DFT results

Formula; Space group; Case; Functional; Remark; Result; lab value
Fe2 Mn1 Ni9; P4/mmm; (001) in-plane biaxial strain of +2.25%; MEAM (force field); -; "energy relative to the unstrained cell 8.678 meV/atom; mean in-plane stress, positive in tension 5.301 GPa"; -
Na1 O2 V1; C2/m; (001) in-plane biaxial strain of +0.5%; DFT-PBEsol; -; "longest distance from O to its first shell of neighbours 2.053 Å; strain normal to the (001) plane -0.294 %"; -
Co2 P2 Sr1; I4/mmm; uniaxially strained by +1.6% along [001]; DFT-PBEsol; -; "lattice constant a 3.698 Å; lattice constant c 11.63 Å; density 5.584 g/cm³; mean distance to the nearest neighbour 2.378 Å; shortest distance from Co to its first shell of neighbours 2.188 Å; longest distance from Co to its first shell of neighbours 2.188 Å"; unstrained Co2 P2 Sr1 (ThCr2Si2 type, I4/mmm): a = 3.794, c = 11.61 Å
LuHf2NbO8; Cmm2; -; MACE-MPA-0 (machine-learned potential); -; volume 13 Å³/atom; -
TaTi2Al6; C222; at 5 GPa; DFT-r2SCAN; -; volume 16 Å³/atom; -
WTaAl2; P3m1; -; DFT-PBE; -; "density 10.45 g/cm³; mean distance to the nearest neighbour 2.812 Å; lattice constant a 2.877 Å; lattice constant c 27.86 Å; mean distance from the W site to its 12 nearest neighbours 2.880 Å"; -
Si2Ge2C; Cm; -; RPBE; doubtful: it includes the strain energy of another functional's geometry; formation energy 0.3 eV/atom; -
Br3 Cl3 Cs2 Pb2; P-4m2; (001) in-plane biaxial strain of +1%; HSE06@PBE; -; computed smallest direct gap 2.251 eV; unstrained CsPbBr1.5Cl1.5 (alloy, Pnma): band gap 2.72 eV
Cu4 Ni1; R-3m; uniaxially strained by +1.2% along [0001]; MEAM (force field); -; volume 12 Å³/atom; -
TiVCu3In3; P4mm; -; DFT-PBEsol; -; formation energy 0.0 eV/atom; -
B2 Co1 Ni3; Fmm2; uniaxially strained by -1% along [001]; DFT-PBEsol; -; "lattice constant a 4.197 Å; lattice constant b 6.974 Å; lattice constant c 6.896 Å; density 8.445 g/cm³; mean distance to the nearest neighbour 2.097 Å; shortest distance from Co to its first shell of neighbours 2.104 Å"; -
Al6 Nb1 W1; P4/mmm; -; r²SCAN+SOC; -; density of states within about 0.2 eV of the Fermi level 0.395 states/eV per atom; -